Calculated properties

When a sheet of LaHCl<sub>2</sub> (R3m) (3 monolayers) is calculated with HSE06+D3, the calculated lowest direct bandgap is 5.848 eV.
When Co<sub>Ge</sub> in hexagonal Fe<sub>3</sub>Ge (substituted fraction x = 1/6) is calculated with GGA-PBEsol, the a-axis lattice constant is 5.036 Å, the c is 4.095 Å, the mean dopant–neighbour distance over the 12 closest atoms is 2.502 Å and the relative variation of the volume per atom is -1.936 %.
When neutral Ga<sub>Mg</sub> in Ba<sub>2</sub>Mg<sub>2</sub>Ga (C2/c) (40-atom simulation cell) is calculated with HSE06 hybrid DFT, the near-Fermi-level density of states (DOS, window half-width ≈ 0.4 eV) is 0.519 states/eV per atom.
When the (100) face of MgTiIrPt (I-4m2) (slab thickness = 6.2 Å) is calculated with r2SCAN+SOC, the near-Fermi-level density of states (DOS, window half-width ≈ 0.2 eV) is 0.694 states/eV per atom.
When the (001) face of Ag<sub>4</sub>Cu<sub>3</sub> (C2/m) (slab thickness = 22.6 Å) is calculated with vdW-DF-cx, the work function Φ is 4.21 eV.
When the (11-20) face of NaBeP (P6<sub>3</sub>/mmc) (slab thickness = 5.5 Å) is calculated with HSE06 hybrid DFT, the calculated lowest direct bandgap is 2.385 eV.
We ran GGA-PBEsol on ordered Zn<sub>0.2</sub>Cd<sub>0.8</sub>S (I-4) and found that its V/N is 23.6 Å³/atom.
When a neutral Mo-on-W antisite in TiTaWMo (F-43m) (32-atom cell, from the pure elements) is calculated with r2SCAN meta-GGA, the ΔE<sub>f</sub> is -0.26 eV.
When MnNiSe<sub>3</sub> (R-3) is calculated with MACE-MPA-0 (machine-learned potential) (remark: not the ground state), the bulk modulus is 44 GPa.
We ran GGA-PBEsol on neutral Hf<sub>Ta</sub> (site 1 of 3) in HfTa<sub>3</sub>V<sub>4</sub>C<sub>8</sub> (Pm) (32-atom simulation cell) and found that its near-Fermi-level density of states (DOS, window half-width ≈ 0.4 eV) is 0.408 states/eV per atom.
When a (10-10) film of Cs<sub>2</sub>LaAgI<sub>6</sub> (approx. thickness 7 Å, Br instead of the outermost I) is calculated with SG4, the calculated lowest direct bandgap is 2.894 eV.
When the (110) face of elemental gallium-III (slab thickness = 6.0 Å) is calculated with MACE-MPA-0 (machine-learned potential), the E<sub>surf</sub> is 0.51 J m⁻². As measured, Ga (Cmce) has a mean surface energy of 0.77 J/m² (293 K).
When neutral He<sub>i</sub> in BaRhO<sub>6</sub>I (P312) (27-atom cell, chemical potentials of the pure elements) is calculated with PET-OMat-S (machine-learned potential), the ΔE<sub>f</sub> is 0.28 eV.
We ran optB88-vdW on Zn substituting for Mg (site 2 of 2) in β-MgMoO4 (C2/m) (1 in 4) and found that its calculated widest band gap in the vicinity of the Fermi level is 3.518 eV and its calculated energy gap between occupied and unoccupied states is 3.518 eV. In the lab, undoped MgMoO4 (C2/m) shows a band gap of 4.97 eV (single crystal, optical absorption edge).
We ran GGA-PBEsol on Rh<sub>2</sub>Ag<sub>3</sub>AuZn<sub>6</sub> (I4mm) and found that its longitudinal acoustic velocity (polycrystalline average) is 4.304 km/s, its transverse wave speed c<sub>T</sub> in a polycrystalline solid is 2.066 km/s and its elastic-constant Debye temperature T<sub>D</sub> is 283.6 K.
When Pt<sub>Co</sub> in NaYCo<sub>4</sub>O<sub>8</sub> (F-43m) (substituted fraction x = 1/8) is calculated with GGA-PBEsol, the a-axis lattice constant is 8.421 Å, the mean dopant–neighbour distance over the 6 closest atoms is 2.069 Å and the relative variation of the volume per atom is 3.195 %.
When a sheet of CdSn<sub>2</sub>S<sub>3</sub> (Imm2) (2 monolayers) is calculated with N12-SX, the calculated lowest direct bandgap is 1.496 eV.
When Ta<sub>8</sub>CuN<sub>9</sub> (R3m) (far configuration) is calculated with r2SCAN+SOC, the near-Fermi-level density of states (DOS, window half-width ≈ 0.4 eV) is 0.263 states/eV per atom and the pair interaction energy (negative = attractive) is -0.006 eV.
We ran r2SCAN-L on the (110) surface of Ti2RhS4 (C2/m) (9.7 Å film) and found that its calculated band gap is 0.00 eV.
When the (100) face of KLi<sub>2</sub>F<sub>3</sub> (I4/mmm) (slab thickness = 9.4 Å) is calculated with r2SCAN+D3(BJ), the E<sub>surf</sub> is 0.66 J m⁻².
When the (110) face of Ba<sub>2</sub>SrMg (P4/mmm) (slab thickness = 18.3 Å) is calculated with MS0 (remark: doubtful), the near-Fermi-level density of states (DOS, window half-width ≈ 0.2 eV) is 1.240 states/eV per atom.
We ran BEEF-vdW on Cl<sub>S</sub> (4-fold site) in Sc<sub>3</sub>S<sub>4</sub> (P-1) (substituted fraction x = 1/16) (remark: doubtful: it includes the strain energy of another functional's geometry) and found that its substitution energy E<sub>sub</sub> is 0.22 eV.
We ran PET-OMAD-S+D3(BJ) (machine-learned potential) on RbK2Br3 (P1, #1) and found that its elastic-constant Debye temperature T<sub>D</sub> is 151.5 K.
When In<sub>2</sub>B<sub>4</sub>SbAs<sub>5</sub> (Cm) is calculated with r2SCAN meta-GGA, the formation energy from the elements is 0.14 eV/atom.